nitrogen(IV) oxide (P-1, No. 2), pressure: 4 GPa
functional: rVV10
remark: without LO-TO splitting
highest optical phonon frequency at Γ: 1662 cm-1
expt.: NO2 (Im-3) at ambient pressure: highest zone-centre phonon = 1724 cm⁻¹ (Raman)

InAgPdPt (Pmmm, No. 47)
functional: HSEsol
remark: without LO-TO splitting
highest optical phonon frequency at Γ: 197 cm-1

LiF (I4/mmm)
functional: vdW-DF2
remark: without LO-TO splitting
highest optical phonon frequency at Γ: 462 cm-1
expt.: LiF (Fm-3m): highest zone-centre phonon = 305.2 cm⁻¹

RbBTiO4 (F-43m, No. 216)
functional: PET-OMat-S (machine-learned potential)
remark: without LO-TO splitting
highest optical phonon frequency at Γ: 1022 cm-1